DFT results

- (110) Rb2Cd2SSe2 surface (C2/m), thickness t = 4.1 Å: r2SCAN E_vac − E_CBM 2.0 eV
- MgCu2GeSe4 (I-42m), (100) surface, 14.3 Å film: HISS E_vac − E_CBM 5.2 eV
- BaGaAl (P4/nmm): LDA calculated E_gap (HOMO-LUMO) 0.000 eV
- CuInTe2 (copper indium ditelluride) (I-42d), point defect Zr_In, 1 of 10 replaced: PET-OMat-S (machine-learned potential) substitution energy -0.1 eV
- (100) ScRhAu2 surface (I-4m2), thickness t = 4.0 Å: HSE06 calculated electronic band gap 0.0 eV
- Hf2TiS5Se (Cm): r²SCAN+rVV10 hole effective mass (harmonic mean over directions) 0.399 m₀
- (11-20) CsSrBiBr6 surface (P312), thickness t = 7.6 Å: HISS calculated minimum direct band gap 4.693 eV
- Zr4VC2N3 (Imm2), point defect v_N⁰ (site 1 of 3), 30-atom simulation cell: PBEsol D(E) averaged from about 0.4 eV below to about 0.4 eV above E_F 0.377 states/eV per atom
- Mg3Sc2Au2Zn (P-4m2), point defect Hg_Zn, 1 of 4 replaced: HSE06 substitution energy -0.2 eV
- LaCr4Se8 (R-3m): PBEsol D(E) averaged from about 0.4 eV below to about 0.4 eV above E_F 0.412 states/eV per atom, degree of spin polarisation around E_F 86.37 %, highest spin magnetic moment among all atomic sites 2.796 Bohr magnetons
- β-CuCNS (R3m), Nb substituting for Cu, 1 in 8: HSE06 lattice parameter a 3.913 Å, lattice constant c 16.41 Å, ⟨d_NN⟩ at the dopant site 2.042 Å, ΔV_atom/V_atom 1.220 %
- SrTiO3 (P21/m), (100) surface, 21.5 Å film: SevenNet-l3i5 (machine-learned potential) specific surface energy 0.8 J/m2
- Nb3S4 (P63/m), vanadium substitutional on Nb, 1 of 12 replaced: r2SCAN D(E) averaged from about 0.4 eV below to about 0.4 eV above E_F 0.425 states/eV per atom
- AuAg5 (P-62m): PBEsol enthalpy of formation 0.0 eV atom⁻¹
- (11-20) CoPdNi2 surface (P3m1), thickness t = 7.7 Å: HISS E_vac − E_F 4.4 eV
- (010) Cs2Al2P2S surface (C2/m), thickness t = 7.9 Å: r2SCAN calculated electronic band gap 2.1 eV
- NbMo3C2N2 (P-6m2), neutral C-on-N antisite, 32-atom cell: HSE06 D(E) averaged from about 0.4 eV below to about 0.4 eV above E_F 0.195 states/eV per atom
- Sc2AgGa (Fm-3m), point defect Ag_Sc⁰, 32-atom cell, chemical potentials of the pure elements: r2SCAN defect formation energy 1.2 eV
- TaMnRuGa (F-43m): PBEsol+SOC net spin moment 0.2 μB per atom
- BaPdO3 (C2/m), (100) surface, 14.6 Å film: PBEsol specific surface energy 0.4 J/m2
- Cd6ZnS7 (I-4m2), point defect V_S⁰ (site 3 of 4), 28-atom cell, chemical potentials of the pure elements: PBEsol defect formation energy 2.6 eV
- BeZnSnGeP4 (I-4): r2SCAN hole effective mass (harmonic mean over directions) 0.230 m₀, isotropic shear modulus μ (Hill approximation) 54.35 GPa, polycrystalline Young's modulus (Hill) 133.6 GPa, single-crystal elastic constant C11 131.9 GPa, single-crystal elastic constant C12 56.01 GPa, single-crystal elastic constant C13 56.63 GPa
- orthorhombic copper germanium selenide: LDA average volume per atom 21 Å3/atom; vs lab value: Cu2GeSe3 (Cc): volume 21.48 Å³/atom (293 K, diffraction)
- Ti3MoCo2 (Cmmm): EAM (force field) Debye temperature Θ_D from the average sound velocity 351.5 K
- Hf2Ti3VN6 (Pm), point defect F_N (next to 2 Hf, 2 Ti and 2 V), 1 of 12 replaced: r2SCAN substitution energy -0.1 eV
- V6IrAl (Pm-3), point defect Ru_Ir, 1 of 4 replaced: r2SCAN D(E) averaged from about 0.4 eV below to about 0.4 eV above E_F 0.859 states/eV per atom
- Rh3Cu5 (R-3m), point defect N_i⁰, 32-atom simulation cell: r2SCAN largest atomic shift in the host crystal 0.132 Å
- FePdSb4 (P21/c): PBEsol bulk elastic modulus 104 GPa
- Pt (platinum), slab cut parallel to the (10-10) plane, thickness ≈ 10 Å, Ir substituted for the outermost Pt: r2SCAN (remark: doubtful) D(E) averaged from about 0.2 eV below to about 0.2 eV above E_F 1.317 states/eV per atom
- (100) Cd4ZnS5 surface (Imm2), thickness t = 8.1 Å: SG4 E_vac − E_CBM 4.1 eV
- Ti6CoS2 (P-62m): r2SCAN single-crystal elastic constant C33 257.3 GPa, single-crystal elastic constant C44 99.32 GPa, Poisson's ratio from the Hill-averaged bulk and shear moduli 0.258, longitudinal sound speed in the polycrystalline material 7.267 km/s, v_t (polycrystal) 4.149 km/s, Debye temperature Θ_D from the average sound velocity 564.7 K
- (001) CsHg2GaSe4 surface (I222), thickness t = 13.7 Å: r²SCAN+SOC VBM depth below vacuum 5.7 eV